Ca2P2Se6 (R-3)
functional: HSE06
mean atomic volume: 30 Å³ per atom
experiment: Ca2P2Se6 (P21/c): volume = 24.90 Å³/atom (diffraction)

(111)-oriented NiCuBi surface (Fm-3m)
functional: RPBE
remark: relaxed again to a volume 9% larger than its try's
ΔE_H (RPBE): -0.29 eV